Computed values

Compound, Space group, Method, Volume [Å³ per atom], measured
Ag2PbInCl8, P2/m, r2SCAN+rVV10, 26.0, -
ScAl2CON, R-3m, r2SCAN, 11.1, -
PtSb2, Pnnm, r2SCAN, 23.8, PtSb2 (Pa-3): volume 22.28 Å³/atom (diffraction)
Zr3NiAl3Ge2, P-62m, r2SCAN, 16.9, -